First-principles data

SrIrO₃ (Cmcm) by r²SCAN -> volume per atom 12.3 Å^3/atom
Ni3Pd3Cd2 (P-3m1), 2 + 2 superlattice by r²SCAN -> volume per atom 14.5 Å^3/atom
MgZrCo₄ (F-43m) by PET-OMat-S (machine-learned potential) -> volume per atom 13.4 Å^3/atom
LuScSe2 (P-6m2), 2 + 2 superlattice by GGA-PBEsol -> volume per atom 20.6 Å^3/atom
CoPtNi (P-6m2) by MACE-MPA-0 (machine-learned potential) -> volume per atom 12.8 Å^3/atom
ordered Sr₀.₅Ca₀.₅Pt₂Sb₂ (P4mm), 1/1 SL by GGA-PBEsol -> volume per atom 22.6 Å^3/atom
MgZr₂In (P4/mmm) by PET-OMAD-S (machine-learned potential) -> volume per atom 21.0 Å^3/atom
Cr₄In (I4/m) by r²SCAN (remark: not the ground state; doubtful) -> volume per atom 13.0 Å^3/atom
Mg₂Cd₂CoCu₃ (P4/mmm), 2/2 SL by LDA (remark: doubtful) -> volume per atom 14.2 Å^3/atom
A15 Ta₃Au (Pm-3n) by HISS -> volume per atom 17.7 Å^3/atom; vs measured: volume 17.78 Å³/atom (diffraction)
Nb₃In (Pm-3n) by LAK -> volume per atom 19.9 Å^3/atom; vs measured: volume 18.64 Å³/atom (diffraction)
Fe2MnPt (P-6m2) by PET-OMat-S (machine-learned potential) -> volume per atom 12.7 Å^3/atom
ordered Ba₀.₅Sr₀.₅CdSb₂ (P4mm), 3/3 SL by PET-OMAD-S (machine-learned potential) -> volume per atom 29.6 Å^3/atom
MgLuAu₂Zn₂ (P-3m1) by r²SCAN -> volume per atom 18.3 Å^3/atom
CrZrTaC₃ (Imm2) by GGA-PBEsol -> volume per atom 10.8 Å^3/atom
Ba₂Sr₂SbBiO (Cm), 2/2 SL by MACE-MPA-0 (machine-learned potential) -> volume per atom 35.0 Å^3/atom
MgZrCo₂Ni₂ (P-4m2), 2/2 SL by r²SCAN (remark: doubtful) -> volume per atom 13.4 Å^3/atom
BaPtGaSnGe (Amm2), 2/2 SL by r²SCAN -> volume per atom 23.5 Å^3/atom
ordered GeAs₀.₅P₀.₅ (Aem2), 4/4 SL by r²SCAN -> volume per atom 19.1 Å^3/atom
Zr2PdAuGa2 (P-3m1), 2 + 2 superlattice by GGA-PBEsol -> volume per atom 17.2 Å^3/atom
MgZnSi (P4₂/mmc), 1/1 SL by OFR2 -> volume per atom 18.6 Å^3/atom
FeNi4 (I4/m) by r²SCAN -> volume per atom 10.8 Å^3/atom
L12 Ag₃In by GGA-PBEsol -> volume per atom 17.7 Å^3/atom; vs measured: volume 17.79 Å³/atom (diffraction)
Nb2AlGa (P2/c), 2 + 2 superlattice by PET-OMat-S (machine-learned potential) -> volume per atom 17.0 Å^3/atom